Calculations on Cu3MnFeS4 (space group I-42m) with r²SCAN yield a calculated density of 4.59 g/cm^3, a decomposition energy ΔEd (compound minus competing phases) of 48 meV per atom and an energy of cohesion of 4.00 eV atom⁻¹.
Calculations on NaNd2OsO6 (space group P2_1/c) with r²SCAN yield a V/N of 13.0 Å^3/atom. Experimentally, it has a volume of 12.94 Å³/atom (294 K, diffraction).
With GGA-PBE, we obtain for MgOH3F3 (space group R3c) a total magnetic moment per atom of 0.00 Bohr magnetons per atom.
Calculations on LuHf2TaO8 (space group P2) with r²SCAN yield a calculated density of 9.44 g/cm^3, a decomposition energy ΔEd (compound minus competing phases) of 27 meV per atom and an energy of cohesion of 7.61 eV atom⁻¹.
With r²SCAN, we obtain for AuCd (space group Cmcm) a total magnetic moment per atom of 0.00 Bohr magnetons per atom.
Calculations on CsTi2OTe2 (space group P4/mmm) with r²SCAN yield a relative volume expansion due to spin polarization of 2.05 % and a magnetic deformation ΣM of 1.01 %.
With BEEF-vdW, we obtain for antifluorite diberyllium carbide (compare: elements) an E_f (BEEF-vdW) of -0.212 eV atom⁻¹ and a formation energy uncertainty from the BEEF-vdW ensemble of 0.198 eV atom⁻¹. As measured, it has a formation enthalpy of -117.2 kJ/mol, or -0.4049 eV/atom (298 K).
Calculations on BaPrNiO4 (space group Cmmm) with r²SCAN yield a V/N of 13.6 Å^3/atom.
With PBE force theorem, mean field, we obtain for Co9H (space group Immm) (transition: Curie) a Curie temperature TC in the mean-field approximation (force theorem) of 1511 K.
Calculations on LiSbB2O6 (space group R-3) with a learned potential, which relaxed it where DFT didn't yield a MLIP equilibrium volume V0 of 9.34 Å^3/atom, an E_form (relaxed and evaluated with an ML potential) of -2.329 eV atom⁻¹ and a MLIP hull distance at the MLIP-optimized geometry of 8 meV per atom.
With r²SCAN, we obtain for Ru3ZnP2 (space group P-4m2) a compression modulus of 208 GPa.
With GGA-PBE, we obtain for YHfNbO6 (space group P-1) a total magnetic moment per atom of 0.00 Bohr magnetons per atom.
With r2SCAN+U, we obtain for K2Co2O5 (space group C2/m) an E_f of -1.18 eV atom⁻¹.
Calculations on Sr2Cu2ThSe5 (space group C2/m) with r2SCAN+rVV10 yield a total magnetic moment per atom of 0.00 Bohr magnetons per atom.
With r²SCAN, we obtain for HfMn5Rh6 (space group C2/m) a V/N of 14.5 Å^3/atom.
Calculations on Rb4MnF6 (space group P4/mmm) with r2SCAN+U yield a calculated density of 3.91 g/cm^3 and a decomposition energy ΔEd (compound minus competing phases) of 12 meV per atom.
Calculations on vanadyl difluoride (VOF2) (space group P3_121) with GGA-PBE yield a calculated smallest direct band-gap energy Eg,dir of 0.54 eV.
With HSE, we obtain for Fr2Sr2BiAs (space group P4mm) a calculated smallest direct band-gap energy Eg,dir of 1.21 eV.
Calculations on caesium chromium tribromide (CsCrBr3) (space group C2/c) with r2SCAN+U yield a rigidity modulus of 6 GPa and an E-modulus of 15 GPa.
With r²SCAN, we obtain for fergusonite YNbO4 (space group C2/c) an E_f of -3.46 eV atom⁻¹.
Calculations on NiIr (space group P4/mmm) with r²SCAN yield an energy of cohesion of 5.83 eV atom⁻¹.
With HSE, we obtain for Mg2SnF6 (space group C2) a calculated energy band gap of 4.71 eV.
Calculations on ScTiFe2Co4 (space group P4/mmm) with r²SCAN yield a maximum atomic magnetic moment μ_max of 3.17 μ_B, a μ0M of 1.22 T, an absolute spin polarisation at the Fermi level of 57 % and a ferromagnetic stabilization energy relative to the lowest competing magnetic order of 245.6 meV per magnetic atom.
Calculations on AgCuHgCl4 (space group I-4) with HSE yield a total magnetic moment per atom of 0.00 Bohr magnetons per atom.
With r2SCAN+rVV10, we obtain for calcium zirconium hexafluoride (CaZrF6) (space group P4_2/m) an E_f of -4.18 eV atom⁻¹.
Calculations on Sb2Te2S (space group R-3m) with r2SCAN+rVV10 yield a calculated density of 5.88 g/cm^3, a decomposition energy ΔEd (compound minus competing phases) of 2 meV per atom and an energy of cohesion of 2.92 eV atom⁻¹.
Calculations on CeFe4As12 (space group Im-3) with r²SCAN yield a V/N of 16.6 Å^3/atom.
With r2SCAN+rVV10, we obtain for calcium dichloride (CaCl2) (space group Pbcn) a V/N of 27.2 Å^3/atom. Experimentally, CaCl2 (Pnnm) has a volume of 28.09 Å³/atom (diffraction).
With r²SCAN, we obtain for Cu3Zr2F17 (space group R-3m) a calculated smallest direct band-gap energy Eg,dir of 1.51 eV.
Calculations on ferrosoferric oxide (Fe3O4) (space group C2/m) with r2SCAN+U yield a V/N of 10.8 Å^3/atom. As measured, Fe3O4 (Fd-3m) has a volume of 10.56 Å³/atom (diffraction).
Calculations on K2CoO3 (space group C2/m) with r²SCAN yield a calculated density of 2.91 g/cm^3 and an energy of cohesion of 3.96 eV atom⁻¹.
Calculations on Mg2MnPBr3 (space group P-3m1) with r2SCAN+rVV10 yield a total magnetic moment per atom of 0.00 Bohr magnetons per atom.